DFT results

## Sn2Fe3 (R-3m, No. 166)
TASK results
density of states within about 0.2 eV of the Fermi level: 0.547 states/eV per atom
spin polarisation near the Fermi level: -46.56 %
largest spin moment on one atom: 2.638 μB
expt.: ordered moment 2.1 μB (single crystal, for Fe, 5 K, saturation magnetization per Fe)